{"formula": "monoclinic TaVSe5", "sg": "Pm", "case": "(001) plane strained biaxially by +1%", "xc": "DFT-LDA", "remark": "doubtful: the gap is so narrow that the bands may be inverted", "reciprocal of the direction-averaged inverse hole effective mass [m₀]": 1.514}
{"formula": "hexagonal Na3Sb", "sg": "P63/mmc", "lab value": "volume 29.48 Å³/atom (diffraction)", "xc": "r2SCAN meta-GGA", "atomic volume [Å³/atom]": 29.0}
{"formula": "rhombohedral Zn5S3SeTe", "sg": "R3m", "xc": "PET-OMat-S (machine-learned potential)", "remark": "without LO-TO splitting", "maximum zone-center phonon frequency (no LO-TO splitting) [cm-1]": 316}
{"formula": "CdAs2", "sg": "I4122", "case": "+3% biaxial strain in the (001) plane", "xc": "CHGNet 0.3.0 (machine-learned potential)", "softest optical mode frequency at q = 0 (negative if unstable) [cm-1]": 34.98}